Crystal, Space group, Case, Theory, Remark, Result, experiment
Pb3Ge5, Amm2, -, PBEsol, -, mean density of states in a window of roughly ±0.2 eV centred on E_F 0.207 states/eV per atom, -
delafossite YCuO2, No. 166, -, LDA, -, cell volume per atom 14.6 Å^3/atom, -
cubic TiFe4Pd, No. 216, on the lattice of ZrFe4Pd, PBEsol, doubtful, magnetization M 1.33 Bohr magnetons per atom, -
epsilon-titanium monoxide, -, +1.5% biaxial strain in the (0001) plane, PET-OMat-S (machine-learned potential), without LO-TO splitting, highest Γ-point phonon frequency 545 cm-1, -
monoclinic CsVBr6, No. 12, -, PBEsol, doubtful: the gap is so narrow that the bands may be inverted, conduction-band effective mass 1.55 m_0, -
CoPt7Ge2, Cm, -, r2SCAN, -, degree of spin polarisation around E_F -8.56 %; maximum local spin moment 2.126 μ_B, -
orthorhombic Pb2SeTe, No. 25, +2.4% uniaxial strain along [010], LDA, doubtful: the gap is so narrow that the bands may be crossed or inverted, calculated minimum direct energy gap 0.028 eV, "unstrained PbSe0.5Te0.5 (alloy, Fm-3m): band gap = 0.3 eV (300 K, optical gap)"
tetragonal RbMgAgTe2, No. 119, -, r2SCAN, without LO-TO splitting, highest Γ-point phonon frequency 251 cm-1, -
Tl2Pb2S3, C2/m, -2% biaxial strain in the (001) plane, rVV10, -, cell volume per atom 28.6 Å^3/atom, -
tetragonal ZrTi2InC, No. 123, -, PBEsol, without LO-TO splitting, highest Γ-point phonon frequency 628 cm-1, -
Co4Ni4AsP3, I4mm, -, PBEsol+DMFT, -, largest persistent d-electron local moment in the paramagnet 0.058 μ_B; maximum short-time (τ = 0) d-shell moment 1.361 μ_B; QP mass enhancement 1.351, -
WCu2, P6/mmm, on the lattice of TiCu2, PBEsol, -, calculated band-gap energy 0.00 eV, -
trigonal La3LuO6, No. 156, +3.6% uniaxial strain along [0001], PET-OMat-S (machine-learned potential), -, cell volume per atom 15.9 Å^3/atom, -
orthorhombic Sc2ZrPd2Pt, No. 71, -, PET-OMat-S (machine-learned potential), doubtful: the cell and its end members may not have kept one structure, "energy of mixing ΔE_mix (reference states: Sc2ZrPt3 and Sc2ZrPd3, both in space group Immm) 13.66 meV per atom", -
tetragonal Fr2AgBiBr2Cl4, No. 139, -, PBEsol, -, average ε_∞ 4.868; direction-averaged n(0) 2.206; birefringence (n_e − n_o) 0.165, -
cubic CoRh7, No. 225, -, PBEsol, not the ground state, B_0 277 GPa, -
monoclinic La4CSeS2, No. 10, on the lattice of Y4CSeS2, LAK, -, mean density of states in a window of roughly ±0.2 eV centred on E_F 0.282 states/eV per atom, -
L12 Au3Cu, -, -, TASK, -, calculated band-gap energy 0.00 eV, "band gap = 0 eV (ordered L1_2, metallic, no gap)"
Ga2AsSb, Cm, +1.5% uniaxial strain along [100], PET-OMat-S (machine-learned potential), -, cell volume per atom 27.0 Å^3/atom, -
tetragonal Cd2HgZnTe4, No. 115, -, Stillinger-Weber (force field), without LO-TO splitting, highest Γ-point phonon frequency 258 cm-1, -
BaSrPtO3, C2/m, -, HSE06, -, harmonic average of the effective mass of holes over crystal directions 1.609 m_0, -
Bi3SbO2Se4, Cm, -, r2SCAN, -, minimum optical phonon frequency ω_min at the Γ point (imaginary modes negative) 26.24 cm-1; average ε_∞ 11.92; direction-averaged n(0) 3.453, -
trigonal VTiSiC3, No. 156, -, MACE-MPA-0 (machine-learned potential), -, G_H 48.14 GPa; Young's modulus E in the Hill approximation 129.7 GPa; elastic stiffness c11 235.1 GPa; elastic stiffness c12 127.7 GPa; elastic stiffness c13 69.35 GPa; elastic stiffness c33 272.1 GPa, -
hexagonal YIr, No. 194, -, PET-OMat-S (machine-learned potential), -, formation energy from the elements -0.73 eV atom⁻¹, "YIr (Pm-3m): formation enthalpy = -132 kJ/mol (powder, direct synthesis calorimetry at 1473 K)"
tetragonal MnFe2Co3, No. 123, +2.4% biaxial strain in the (110) plane, r2SCAN, -, minimum optical phonon frequency ω_min at the Γ point (imaginary modes negative) 140.5 cm-1, -
In4GaP4As, I-4m2, -, r2SCAN+D3(BJ)-ATM, -, harmonic average of the effective mass of holes over crystal directions 0.162 m_0, -
BaCoAsO6, P312, -, HSE06, without LO-TO splitting, highest Γ-point phonon frequency 736 cm-1, -
MgZnMo2N4, P-3m1, -, RPA@r2SCAN, -, formation energy from the elements -0.60 eV atom⁻¹, -
tetragonal Rb2AgF5, No. 123, -, SevenNet-l3i5 (machine-learned potential), -, formation energy from the elements -2.01 eV atom⁻¹, -
L21 MnFe2Ga, No. 225, -, WC, not the ground state; doubtful: the result may owe much to the strain of another method's geometry, magnetization M 1.25 Bohr magnetons per atom, -
cubic Ni2SnO4, No. 227, -, PBEsol, not the ground state, magnetization M 0.57 Bohr magnetons per atom, -
InGa3P4, Pm, at 3 GPa, PBE0, without LO-TO splitting, highest Γ-point phonon frequency 406 cm-1, -